Calculated properties

Ni2Cu2Al [I4/mmm] by SevenNet-l3i5 (machine-learned potential) (remark: doubtful: it relaxed to a cell whose proportions differ from the given one's by over 8%) -> lowest optical phonon at the zone centre (negative if imaginary) 139.1 cm⁻¹
LaGa2 [P6/mmm] by SevenNet-0 (machine-learned potential) -> formation energy -0.71 eV per atom; vs measured: formation enthalpy -208 kJ/mol (give or take 0.025, by direct synthesis calorimetry)